With r²SCAN0, we obtain for orthorhombic Ba<sub>3</sub>P<sub>3</sub>O<sub>10</sub>Cl [Pca2<sub>1</sub>, No. 29] an energy of formation of -3.0 eV per atom.

With PBEsol, we obtain for orthorhombic Pb<sub>4</sub>V<sub>2</sub>O<sub>4</sub>(Se<sub>2</sub>O<sub>5</sub>)(SeO<sub>3</sub>)<sub>4</sub> [Fdd2, No. 43] an energy of formation of -1.3 eV per atom.

With PBE+D3, we obtain for hexagonal Sc<sub>5</sub>Ge<sub>3</sub> [P6<sub>3</sub>/mcm, No. 193] an energy of formation of -0.9 eV per atom.

Calculations on A15 triniobium germanide with r²SCANh yield an energy of formation of -0.4 eV per atom.

With optB88-vdW, we obtain for monoclinic PbCu<sub>2</sub>O<sub>2</sub> [C2/c, No. 15] an energy of formation of -0.8 eV per atom.

Calculations on CdCl2-type NiCl2 [R-3m] with vdW-DF-cx yield an energy of formation of -0.8 eV per atom. In the lab, it shows a formation enthalpy of -305.33 kJ/mol (298.15 K).

Calculations on zircon-type holmium vanadate with vdW-DF2 yield an energy of formation of -3.4 eV per atom.

With BEEF-vdW, we obtain for scacchite (manganous chloride) [R-3m, No. 166] an energy of formation of -1.4 eV per atom. In experiments on MnCl2 (R-3m), the formation enthalpy is -482 kJ/mol (298 K).

With OFR2, we obtain for tetragonal TmAu<sub>2</sub> [I4/mmm, No. 139] an energy of formation of -0.9 eV per atom.

Calculations on B20 RuGe with r²SCAN0 yield an energy of formation of -0.5 eV per atom.

With vdW-DF-cx, we obtain for orthorhombic NaBaP<sub>3</sub>O<sub>9</sub> [P2<sub>1</sub>2<sub>1</sub>2<sub>1</sub>, No. 19] an energy of formation of -2.5 eV per atom.

Calculations on orthorhombic Cd<sub>4</sub>P<sub>2</sub>I<sub>3</sub> [Pbca, No. 61] with PBE yield an energy of formation of -0.4 eV per atom.

Calculations on TiBe12 [I4/mmm] with rev-vdW-DF2 yield an energy of formation of -0.1 eV per atom.

Calculations on orthorhombic K<sub>3</sub>Cu<sub>3</sub>Th<sub>2</sub>S<sub>7</sub> [Cmcm, No. 63] with rVV10 yield an energy of formation of -1.4 eV per atom.

Calculations on Sc5Ga3 [P63/mcm] with vdW-DF-cx yield an energy of formation of -0.6 eV per atom. Experiment gives it a formation enthalpy of -475.2 kJ/mol (powder, 298 K, direct synthesis calorimetry).

Calculations on orthorhombic LaPt [Cmcm, No. 63] with HSE06, corrected for spin-orbit coupling yield an energy of formation of -1.2 eV per atom. Measurements on it find a formation enthalpy of -199 kJ/mol (298 K, high temperature calorimetry).

With r²SCAN+D3, we obtain for CsCl-type TmAu [Pm-3m, No. 221] an energy of formation of -1.0 eV per atom.

With revTPSS, we obtain for monoclinic lead(II) chromate [P2<sub>1</sub>/c, No. 14] an energy of formation of -1.6 eV per atom. In the lab, it shows a formation enthalpy of -930.9 kJ/mol (298.15 K).

Calculations on monoclinic chromous sulfide with PET-OMATPES (a learned potential that was trained on r²SCAN), at its own relaxed structure and not DFT's (remark: in space group P6_3/mmc) yield an energy of formation of -0.9 eV per atom. When CrS (C2/c) is measured, the formation enthalpy is -155.65 kJ/mol (monoclinic, 298 K).

With optB86b-vdW, we obtain for 1T-vanadous chloride an energy of formation of -1.4 eV per atom. Measurements on VCl2 (P-3m1) find a formation enthalpy of -452 kJ/mol (298 K).

With PET-OMATPES (a learned potential that was trained on r²SCAN), at its own relaxed structure and not DFT's, we obtain for Cu2MnIn [Fm-3m] an energy of formation of -0.1 eV per atom.

With vdW-DF-cx, we obtain for YCu2 [Imma] an energy of formation of -0.3 eV per atom.

With r²SCAN-L, we obtain for α-calcium silicon nitride an energy of formation of -1.3 eV per atom.

Calculations on tetragonal LB4 [I4<sub>1</sub>cd, No. 110] with LDA yield an energy of formation of -2.7 eV per atom. Experimentally, Li2B4O7 (I41cd) has a formation enthalpy of -803.6 kcal/mol (polycrystal, 298 K, solution calorimetry).

With SCAN, we obtain for ScAu2 [I4/mmm] an energy of formation of -1.0 eV per atom. Experimentally, ScAu2 (I4/mmm) has a formation enthalpy of -250.2 kJ/mol (high-temperature direct synthesis calorimetry).

Calculations on tetragonal iron hemiboride with r²SCAN+rVV10 yield an energy of formation of -0.3 eV per atom. Measurements on it find a formation enthalpy of -71.13 kJ/mol (298 K).

Calculations on monoclinic gallium chloride [C2/m, No. 12] with LDA yield an energy of formation of -1.3 eV per atom. Measurements on it find a formation enthalpy of -525 kJ/mol (298 K, thermochemical tables).

Calculations on trigonal EuMg<sub>2</sub>Sb<sub>2</sub> [P-3m1, No. 164] with PBE0 yield an energy of formation of -0.9 eV per atom.

Calculations on orthorhombic Ba<sub>3</sub>Gd<sub>2</sub>P<sub>4</sub>S<sub>16</sub> [Pbcn, No. 60] with vdW-DF3-opt2 yield an energy of formation of -1.3 eV per atom.

Calculations on cubic Ru<sub>3</sub>Sn<sub>7</sub> [Im-3m, No. 229] with PBE+D3 yield an energy of formation of -0.2 eV per atom.

With vdW-DF3-opt2, we obtain for LaAu [Pnma] an energy of formation of -0.8 eV per atom.

Calculations on orthoferrite samarium ferrite with HSE06 yield an energy of formation of -2.7 eV per atom. When it is measured, the formation enthalpy is -2.809 eV/atom (298.15 K, solid-state electrochemical cells and DSC).